Calculated properties

PBEsol run on MnFeRhGe (manganese iron rhodium germanide) (space group F-43m) finished: N(E) within ~0.2 eV of EF = 0.647 states/eV per atom, average Fermi velocity = 1.787 10⁵ m/s, spin polarisation in the vicinity of the Fermi level = 88.54 %, Hill shear modulus = 91.79 GPa, polycrystalline Young's modulus (Hill) = 243.0 GPa, C11 = 311.2 GPa
r2SCAN run on In3Al2P5 (indium aluminum phosphide) (space group P4/mmm) finished: reflectivity R(λ = 589 nm) = 45.57 %, index of refraction at 589 nm = 3.980, k (589 nm) = 2.109, index of refraction at 193 nm = 1.041, k (193 nm) = 2.513
optB88-vdW run on Hf3Ta3Si4 (hafnium tantalum silicide) (space group Amm2), in the Ti3Ta3Si4 lattice finished: N(E) within ~0.2 eV of EF = 0.295 states/eV per atom
r2SCAN+rVV10 run on C6H14Fe2N4O4S2 (space group P-1) finished: average volume per atom = 10.3 A^3/atom [lab value: volume 11.21 Å³/atom (273 K, diffraction)]
HSE06 run on HfTaMo2Ge2 (hafnium tantalum molybdenum germanide) (space group P4mm) finished: ΔHf = -0.35 eV per atom
HSE06 run on NpSe (neptunium selenide) (space group Fm-3m) finished: N(E) within ~0.2 eV of EF = 1.134 states/eV per atom, spin polarisation in the vicinity of the Fermi level = 69.57 %, largest atomic spin magnetic moment = 3.762 μ_B [lab value: ordered moment 1.3 μB (for Np)]
HSE06 run on Ga2B2As3Sb (space group P3m1) finished: ΔHf = 0.12 eV per atom
MACE-MPA-0 (machine-learned potential) run on InBi2O4F (space group C2/m), -0.8% isotropic strain within the (001) plane finished: average volume per atom = 14.4 A^3/atom
GFN1-xTB (tight binding) run on NbW7 intermetallic (space group P4/mmm), uniaxially strained by +2.4% along [110] finished: energy relative to the unstrained structure = 8.435 meV per atom, σ_uniaxial (tensile > 0) = 6.500 GPa
rev-vdW-DF2 run on ZrHf4S9Te (space group P3m1) finished: N(E) within ~0.4 eV of EF = 0.187 states/eV per atom
SevenNet-0 (machine-learned potential) run on NbCo2Si (niobium cobalt silicide) (space group Fm-3m) finished: average volume per atom = 12.6 A^3/atom
evGW@r2SCAN run on Hf2Ni2AlAs (space group I-42d) finished: calculated lowest direct band-gap energy E_dir = 1.177 eV
rev-vdW-DF2 run on Hg2CdS2Se (space group C2) finished: ΔHf = -0.32 eV per atom
TM run on stibnite (Sb2S3), +2.25% shear deformation between [001] and [010] finished: harmonic average of the effective mass of holes over crystal directions = 0.802 m_0
WC run on GeS2 (space group P3_121) finished: average volume per atom = 22.7 A^3/atom [lab value: GeS2 (I-42d): volume 22.88 Å³/atom (diffraction)]
r2SCAN run on Nb3MoCu2Al6 intermetallic (space group P3m1), +3% shear deformation between [11-20] and [0001] finished: mean nearest-neighbour (NN) spacing = 2.576 Å, smallest first-neighbour distance of molybdenum = 2.816 Å, d_max from Mo to its first coordination shell = 3.176 Å
PBEsol+DMFT run on MnCuSi (space group Cm) finished: maximum dynamically screened moment of a d shell in the paramagnetic state = 1.688 μ_B, largest equal-time local magnetic moment of any d shell = 2.432 μ_B
r2SCAN+D3(BJ) run on Hf4V5 (space group I4/mmm) (remark: doubtful: it includes the strain energy of another functional's geometry) finished: ΔHf = 0.16 eV per atom
r2SCAN+D3(BJ) run on C8H6Te2 (space group P21/c) finished: density ρ = 2.763 g/cm^3, mean nearest-neighbour (NN) spacing = 1.242 Å, lattice parameter along the a axis = 9.588 Å, unit-cell parameter b = 5.877 Å, unit-cell parameter c = 8.181 Å, conventional unit cell angle β = 111.3 degrees
PBEsol run on Si (space group Pm-3m), +1.5% biaxial strain in the (001) plane (remark: doubtful: the k-mesh, or the interpolation on it, may be too coarse) finished: energy relative to the unstrained structure = 7.280 meV per atom, mean biaxial stress (tension positive) = 4.165 GPa
HSE06 run on RbCaSbI6 (space group P312) finished: calculated band-gap energy = 3.29 eV
AM05 run on GaIn3As2Sb2 (space group Amm2), -1% isotropic strain within the (010) plane finished: calculated band-gap energy = 0.00 eV
N12 run on Al2CoPt2MnTi2 (space group P-4m2) finished: net magnetization = 0.13 μB per atom
HSE06 run on A-type Y2O3 (space group P-3m1) finished: average volume per atom = 13.4 A^3/atom [lab value: Y2O3 (Ia-3): volume 14.89 Å³/atom (diffraction)]
r2SCAN0 run on GeHfO3 (space group R3m) finished: average volume per atom = 13.7 A^3/atom
PBEsol run on SrMgZnF6 (strontium magnesium zinc fluoride) (space group P312), +0.5% isotropic strain within the (0001) plane finished: energy relative to the unstrained structure = 0.182 meV per atom, mean biaxial stress (tension positive) = 0.523 GPa
LDA run on Ba2Al7Sn intermetallic (space group P-4m2) (remark: doubtful: it includes the strain energy of another functional's geometry) finished: ΔHf = -0.31 eV per atom
PBEsol run on ReTe2 (space group P-3m1) finished: calculated band-gap energy = 0.00 eV
SevenNet-l3i5 (machine-learned potential) run on Lu6O3N2 (space group C2/m) (remark: without LO-TO splitting) finished: top zone-centre optical mode = 464 1/cm
HSE06 run on InGa2 (space group I4/mmm), +3% biaxial strain in the (001) plane, other dimensions held finished: calculated band-gap energy = 0.00 eV
HSE06 run on Hg3ZnS4 (mercury zinc sulfide) (space group Amm2), Imm2 ordering finished: calculated band-gap energy = 0.91 eV
r2SCAN run on Zr5Ru4In intermetallic (space group P4/mmm) finished: density ρ = 8.851 g/cm^3, mean nearest-neighbour (NN) spacing = 2.845 Å, lattice parameter along the a axis = 3.244 Å, unit-cell parameter c = 17.39 Å, average Zr-site bond length (first coordination sphere) = 2.974 Å